Calculated properties

AuNi7 (space group Fm-3m, #225), Zn_Au, sublattice concentration 1/4
functional: PBEsol
lattice parameter along the a axis: 7.085 Å
average bond length at the dopant site (12 nearest neighbors): 2.457 Å
volume change per atom: -1.508 %

VO2 (vanadium(IV) oxide), (100)-oriented slab, t ≈ 9 Å, outermost O atoms replaced with Se
functional: PBE
mean density of states in a window of roughly ±0.2 eV centred on EF: 0.466 states/eV per atom
spin polarization near EF: 71.74 %
largest on-site spin moment: 1.431 Bohr magnetons

Nb2CO (space group P-62m, #189)
functional: MACE-MPA-0 (machine-learned potential)
modulus of rigidity (Hill average): 61.00 GPa
modulus of elasticity (Hill average): 166.4 GPa
elastic stiffness c11: 279.2 GPa
elastic stiffness c12: 193.6 GPa
elastic stiffness c13: 140.4 GPa
elastic stiffness c33: 328.1 GPa

ordered BiSbS0.5Te2.5 (space group P-1, #2), neutral V_Te (next to 4 Bi and 2 Sb), 30 atoms per supercell
functional: PBE+D3(BJ)
average displacement of first-nearest-neighbor atoms away from the defect site: -0.209 Å
maximum atomic displacement in the host lattice: 0.289 Å

marcasite FeTe2 (space group Pnnm), neutral Fe vacancy, 24-atom cell
functional: PBE
average displacement of first-nearest-neighbor atoms away from the defect site: 0.037 Å
maximum atomic displacement in the host lattice: 0.067 Å

Ga4In2AsSb5 (space group Pm, #6)
functional: LDA
mean density of states in a window of roughly ±0.4 eV centred on EF: 0.081 states/eV per atom

ordered In0.4Ga0.6As(11-20) surface (space group R3m, #160), 6.3 Å thick layer
functional: PBE
theoretical energy band gap: 0.46 eV
experiment: In0.4Ga0.6As (alloy, F-43m): band gap 0.9 eV (polycrystal, direct, n-type, extrapolated to 0 K, optical absorption)

GeSi3 (space group Pmn21), neutral Ge vacancy, under +1.5% of biaxial strain in the (001) plane, 32-atom cell
functional: PBEsol
remark: doubtful: the moment doesn't fit the electron count, so bands are partly filled on this k-mesh
theoretical energy gap between occupied and unoccupied states: 0.000 eV

AgZr3 (space group Pm-3m, #221), neutral O_i, Zr-rich environment, 32 atoms per supercell
functional: PW91
remark: doubtful: it includes the strain energy of another functional's geometry
defect formation enthalpy ΔHf: -5.34 eV

Hf2CSi(100) surface (space group Pmn21, #31), 6.4 Å thick layer
functional: PBE
work function: 3.84 eV

β1-ZnNi
functional: SevenNet-0 (machine-learned potential)
volume: 12.1 Å^3/atom
experiment: volume 12.19 Å³/atom (diffraction)

ordered Mg0.25Zn0.625Cd0.125O (space group P1, #1)
functional: r2SCAN+rVV10
remark: doubtful: it includes the strain energy of another functional's geometry
ΔEf: -1.94 eV/atom

Ag5AuInSn (space group I212121)
functional: r2SCAN+D3(BJ)
remark: doubtful: it includes the strain energy of another functional's geometry
ΔEf: -0.04 eV/atom

Al3GaH12 (space group R-3m)
functional: PET-OMat-S (machine-learned potential)
volume: 11.9 Å^3/atom

Al4V7TiC4 (space group Pm, #6)
functional: PET-MAD-S 1.6 (machine-learned potential)
bulk modulus B0: 162 GPa

InGa3Te4 (space group I422)
functional: PBE
density: 5.843 g/cm³
mean NN distance: 2.857 Å
lattice parameter along the a axis: 8.374 Å
cell parameter along the c axis: 6.763 Å
mean nearest-neighbour (NN) distance of indium for a coordination number of 4: 3.451 Å
mean nearest-neighbour (NN) distance of gallium for a coordination number of 4: 2.938 Å

Al5Cu2Ag2Ni (space group Cm, #8)
functional: PBEsol
volume: 14.7 Å^3/atom

ordered BiBr0.5Cl2.5, two-dimensional crystal
functional: WC
theoretical energy band gap: 3.23 eV

As2Te3 (diarsenic tritelluride) (space group C2/m, #12), two-dimensional crystal, 1L nanosheet
functional: PBE+D3(BJ)
mean NN distance: 2.731 Å
vertical distance between the top and bottom atoms: 6.082 Å
lattice parameter along the a axis: 3.984 Å
b-axis lattice constant: 9.909 Å

Ga2In5P7 (space group Cm, #8), neutral V_P (site 1 of 4), 28 atoms per supercell
functional: PBEsol
remark: doubtful: the moment doesn't fit the electron count, so bands are partly filled on this k-mesh
total magnetic moment per cell: 0.860 Bohr magnetons
largest on-site spin moment: 0.107 Bohr magnetons

ordered Al0.4In0.2Ga0.4P0.6As0.4 (space group Cm, #8)
functional: PBE+D3(BJ)
remark: doubtful: it includes the strain energy of another functional's geometry
enthalpy of mixing ΔH_mix from the Cm end members In3Ga2P3As2 and Al3Ga2P3As2: 4.954 meV per atom

Ga2C3N6 (space group R-3c, #167)
functional: r²SCAN
direction-averaged optical dielectric constant: 4.224
isotropically averaged refractive index n(λ → ∞): 2.055

Pt2Mo-type Ni2V (space group Immm, #71)
functional: PBEsol
mean density of states in a window of roughly ±0.2 eV centred on EF: 0.849 states/eV per atom
Fermi velocity averaged over the Fermi surface: 3.526 10⁵ m/s

Mn3O4 (manganomanganic oxide) (space group I41/amd, #141)
functional: r2SCAN+rVV10
remark: not the ground state
largest on-site spin moment: 3.972 Bohr magnetons
experiment: ordered moment 3.05 μB (hausmannite, for Mn, 29 K, octahedral B site)

β-trisilicon tetranitride(0001) surface, 7.3 Å thick layer
functional: PBEsol
E_surf: 2.90 J/m^2
experiment: Si3N4 (phase not stated): mean surface energy 1.8 J/m² (clean powder)

ordered Hf0.5Zr0.5S2 (space group C2/m, #12), two-dimensional crystal, 2 ML
functional: HSE06
E_vac − E_CBM: 5.06 eV

MgO (space group Fm-3m), (110) surface, 12.0 Å film
functional: PBE
E_surf: 2.16 J/m^2
experiment: MgO (Fm-3m): surface energy 1.2 J/m² (298 K)

VSiGe (space group F222, #22)
functional: PBEsol
lattice parameter along the a axis: 4.631 Å
b-axis lattice constant: 8.154 Å
cell parameter along the c axis: 8.485 Å
density: 6.287 g/cm³
mean NN distance: 2.503 Å
mean nearest-neighbour (NN) distance of vanadium for a coordination number of 10: 2.625 Å

ordered Si0.5Sn0.5 (space group R-3m, #166)
functional: LDA
lattice parameter along the a axis: 4.212 Å
cell parameter along the c axis: 20.55 Å
density: 4.633 g/cm³
mean NN distance: 2.456 Å
minimum pair distance r_min (H atoms omitted): 2.333 Å

Y2Sc3N5 (space group C2/m)
functional: PBE
theoretical energy gap between occupied and unoccupied states: 0.064 eV

zinc-blende gallium mononitride(110) surface, 8.0 Å thick layer
functional: PBE
E_vac − E_CBM: 4.32 eV
experiment: GaN (P63mc): electron affinity 4.1 eV

LaSO(110) surface (space group Cmce, #64), 13.4 Å thick layer
functional: PBEsol+D3(BJ)
remark: doubtful: it includes the strain energy of another functional's geometry
E_surf: 1.30 J/m^2